First-principles data

We ran r2SCAN on KGe3TaO9 (P-6c2, #188) and found that its average volume per atom is 15.4 Å³ per atom. In experiments on it, the volume is 15.25 Å³/atom (diffraction).
When Al2CTe (I-42d, #122) is calculated with HSE06+SOC, the equilibrium electron-hole pair density of the undoped crystal at 900 K is 2.5e+16 per cm³.
We ran r2SCAN on KNaTeO3·3H2O (P31c, #159) (remark: signs depend on the cell's orientation) and found that its electronic EO coefficient r13^el is 0.09 pm/V, its electronic EO coefficient r33^el is 0.46 pm/V, its electronic EO coefficient r51^el is 0.09 pm/V and its electronic EO coefficient r11^el is -0.03 pm/V.
When RbSbB2O6 (Cc) is calculated with r2SCAN, the C44 is 61.2 GPa, the C55 is 85.7 GPa, the C66 is 39.8 GPa, the C15 is 30.8 GPa, the C25 is 22.0 GPa and the C35 is 5.2 GPa.
When conduction electrons in Ba3SeS2 (P-3m1, #164) is calculated with HSE06+SOC, the (PF/τ)_max (300 K) is 10 ×10¹⁰ W/(m K² s), the (PF/τ)_max (600 K) is 29 ×10¹⁰ W/(m K² s) and the (PF/τ)_max (900 K) is 53 ×10¹⁰ W/(m K² s).
When Pt5ZnAs (P4/mmm, #123) is calculated with r2SCAN, the ħω_p,a is 4.3 eV and the plasma energy along the c axis is 4.5 eV.
When Ga2Al2Sb2O9 (Pbam, #55) is calculated with r2SCAN, the ΔH_f is -2.28 eV atom⁻¹.
We ran HSE06+SOC on conduction electrons in ordered SrSe0.25S0.75 (P4/mmm, #123) and found that its thermoelectric power at 900 K and a carrier density of 1e+18 cm⁻³ is -633 μV K⁻¹, its thermoelectric power at 900 K and a carrier density of 1e+19 cm⁻³ is -435 μV K⁻¹, its thermoelectric power at 900 K and a carrier density of 1e+20 cm⁻³ is -242 μV K⁻¹ and its thermoelectric power at 900 K and a carrier density of 1e+21 cm⁻³ is -81 μV K⁻¹.
We ran r²SCAN+U on AgPdCrO4 (Imma, #74) (at T = 600 K) and found that its a-axis lattice thermal conductivity is 3.4 W/(m·K), its LTC along the b-axis is 3.8 W/(m·K) and its lattice thermal conductivity along the c axis is 2.9 W/(m·K).
We ran r²SCAN+rVV10 on SrSnSe3 (Pnma, #62) (at T = 300 K) and found that its median free path of the heat carriers is 11 nm, its median heat-carrier speed is 1.9 km s⁻¹ and its median relaxation time τ of the heat carriers is 5.9 ps.
We ran HSE06+SOC on conduction electrons in pertechnetyl fluoride (P2_1/c, #14) and found that its thermoelectric power at 900 K and a carrier density of 1e+18 cm⁻³ is -815 μV K⁻¹, its thermoelectric power at 900 K and a carrier density of 1e+19 cm⁻³ is -617 μV K⁻¹, its thermoelectric power at 900 K and a carrier density of 1e+20 cm⁻³ is -418 μV K⁻¹ and its thermoelectric power at 900 K and a carrier density of 1e+21 cm⁻³ is -220 μV K⁻¹.
We ran r²SCAN+SOC on Sr3TeS2 (P-3m1, #164) and found that its σ_aa/τ at zero doping and T = 900 K is 0.00024 ×10¹⁸ per Ω m s and its c-axis electrical conductivity per relaxation time σ/τ of the undoped material at 900 K is 0.00015 ×10¹⁸ per Ω m s.
We ran HSE06+SOC on free holes in ordered Ba0.5Ca0.5Al2O4 (Imm2, #44) (remark: The holes are so heavy that they may hop rather than move in bands, which the calculation assumes) and found that its (PF/τ)_max (300 K) is 12 ×10¹⁰ W/(m K² s), its (PF/τ)_max (600 K) is 17 ×10¹⁰ W/(m K² s) and its (PF/τ)_max (900 K) is 19 ×10¹⁰ W/(m K² s).
When MnAlIrO6 (P-31c, #163) is calculated with r²SCAN+U, the square root of the c-axis mean-square displacement (MSD) of O at 298 K is 0.069 Å and the r.m.s. amplitude of thermal vibration of O transverse to the c-axis at T = 298 K is 0.066 Å.
We ran r²SCAN+rVV10 on SrBi2Se4 (R-3m, #166) (at T = 600 K) and found that its cutoff frequency for 50% of the phonon heat transport is 33 cm⁻¹ and its cutoff frequency for 90% of the phonon heat transport is 105 cm⁻¹.
We ran r2SCAN on hexagonal lanthana (P-3m1, #164) and found that its α_V/3 at 300 K is 13.2 10⁻⁶/K, its average linear thermal expansion coefficient between 300 and 1000 K is 14.1 10⁻⁶/K, its coefficient of thermal expansion at 300 K in the full quasiharmonic approximation is 14.4 10⁻⁶/K, its Gruneisen constant at 300 K is 2.07, its rate of pressure rise with temperature at constant volume at 300 K is 4.5 MPa/K and its ZPE-induced relative change in equilibrium volume is 0.62 % of volume. As measured, La2O3 (P-3m1) has a linear thermal expansion coefficient of 12.01 10⁻⁶/K (300 to 1273 K).
When lead monoxide (Pnma, #62) (at T = 300 K) is calculated with r²SCAN+rVV10, the lattice heat conductivity is 3.7 W/(m·K), the isotopically pure lattice thermal conductivity is 3.7 W/(m·K), the κ_lat (grain size 100 nm) is 3.1 W/(m·K), the lattice thermal diffusivity is 1.9 mm²/s, the volumetric heat capacity at constant volume is 1.98 MJ/(m³ K) and the heat-capacity-weighted anharmonic phonon linewidth as a percentage of frequency is 6.5. When PbO (phase not stated) is measured, the thermal conductivity is 2.8 W/(m K) (298 K).
When free holes in Ca3In2As4 (Pnnm, #58) is calculated with HSE06+SOC, the (PF/τ)_max (300 K) is 2.2 ×10¹⁰ W/(m K² s), the (PF/τ)_max (600 K) is 7.6 ×10¹⁰ W/(m K² s) and the (PF/τ)_max (900 K) is 16 ×10¹⁰ W/(m K² s).
When double perovskite Y2NiRuO6 is calculated with r²SCAN+U, the phonon cutoff frequency is 687 cm⁻¹, the highest LO phonon frequency at Γ is 687 cm⁻¹, the average phonon frequency is 339 cm⁻¹, the first-moment Debye temperature is 650 K, the widest phononic band gap is 9 cm⁻¹ and the zero-point energy correction is 63.0 meV/atom.
When AsSe2 (C2) is calculated with r2SCAN (remark: signs depend on the cell's orientation), the nonlinear optical coefficient d22 is -227 pm/V, the nonlinear optical coefficient d16 is 42.8 pm/V, the nonlinear optical coefficient d14 is -9.17 pm/V and the nonlinear optical coefficient d23 is -5.12 pm/V.
When MgNiGe2O6 (C2/c, #15) (at T = 300 K) is calculated with r²SCAN+U, the a-axis lattice thermal conductivity is 7.2 W/(m·K), the LTC along the b-axis is 5.8 W/(m·K) and the lattice thermal conductivity along the c axis is 9.7 W/(m·K).
We ran r2SCAN on Cu2ZnSnSe3S (Cm, #8) (at T = 300 K) and found that its lattice heat conductivity is 6.8 W/(m·K), its isotopically pure lattice thermal conductivity is 6.9 W/(m·K), its κ_lat (grain size 100 nm) is 2.7 W/(m·K), its lattice thermal diffusivity is 3.9 mm²/s, its volumetric heat capacity at constant volume is 1.76 MJ/(m³ K) and its heat-capacity-weighted anharmonic phonon linewidth as a percentage of frequency is 2.7.
We ran HSE06+SOC on free holes in BaBe2(BO3)2 (Fddd, #70) and found that its (PF/τ)_max (300 K) is 13 ×10¹⁰ W/(m K² s), its (PF/τ)_max (600 K) is 27 ×10¹⁰ W/(m K² s) and its (PF/τ)_max (900 K) is 31 ×10¹⁰ W/(m K² s).
When magnesium niobate (P2_1/c, #14) is calculated with r2SCAN, the rms displacement u_rms of O along [100] at T = 298 K is 0.073 Å, the r.m.s. amplitude of vibration of oxygen parallel to the b axis at 298 K is 0.082 Å and the square root of the c-axis mean-square displacement (MSD) of O at 298 K is 0.078 Å.
When LaBiCu2O2Se2 (P4mm, #99) is calculated with r2SCAN, the C11 is 160 GPa, the C12 is 52.8 GPa, the C13 is 57.0 GPa, the C33 is 99.9 GPa, the C44 is 16.0 GPa and the C66 is 39.8 GPa.
We ran HSE06 on SrMnRhO6 (P312, #149) and found that its high-frequency dielectric constant ε_∞ is 8.19, its index of refraction (n) is 2.86, its Δn is 1.080, its reflectance R (hν < E_g) is 0.232 and its electronic polarizability volume is 19.9 Å³ per formula unit.
We ran r²SCAN+rVV10 and r²SCAN on As2P (C2/m, #12) and found that its frequency of the most intense IR-active phonon is 314 cm⁻¹, its intensity of the strongest IR band is 11.1 km/mol, its total IR intensity is 16.8 km/mol and its highest polar longitudinal optical phonon frequency is 387 cm⁻¹.
We ran HSE06+SOC on ordered Mg0.5Hg0.5SnP2 (I-4, #82) and found that its intrinsic Seebeck coefficient at 900 K is -452 μV K⁻¹.
We ran HSE06+SOC on holes in CaHf(BO3)2 (R-3) and found that its thermoelectric power at 900 K and a carrier density of 1e+18 cm⁻³ is 831 μV K⁻¹, its thermoelectric power at 900 K and a carrier density of 1e+19 cm⁻³ is 633 μV K⁻¹, its thermoelectric power at 900 K and a carrier density of 1e+20 cm⁻³ is 434 μV K⁻¹ and its thermoelectric power at 900 K and a carrier density of 1e+21 cm⁻³ is 238 μV K⁻¹.
We ran r2SCAN on tungsten digermanide (Pnma, #62) and found that its pressure dependence ∂ν_i/∂P of the highest-frequency vibration is 2.5 cm-1/GPa, its Grüneisen parameter of the highest-frequency mode is 1.60, its lowest mode Grüneisen constant from 50 cm-1 upwards is 0.8 and its elastic bulk modulus is 183 GPa.
We ran r2SCAN on ordered BaHf0.5Ti0.5O3 (P4mm, #99) (at T = 300 K) and found that its lattice heat conductivity is 6.7 W/(m·K), its isotopically pure lattice thermal conductivity is 6.7 W/(m·K), its κ_lat (grain size 100 nm) is 4.7 W/(m·K), its lattice thermal diffusivity is 2.7 mm²/s, its volumetric heat capacity at constant volume is 2.46 MJ/(m³ K) and its heat-capacity-weighted anharmonic phonon linewidth as a percentage of frequency is 1.9.
We ran r2SCAN on K2ZnH4 (Pnma) and found that its high-frequency dielectric constant ε_∞ is 2.89, its ionic permittivity is 4.49, its index of refraction (n) is 1.70, its Δn is 0.007, its reflectance R (hν < E_g) is 0.067 and its electronic polarizability volume is 10.5 Å³ per formula unit.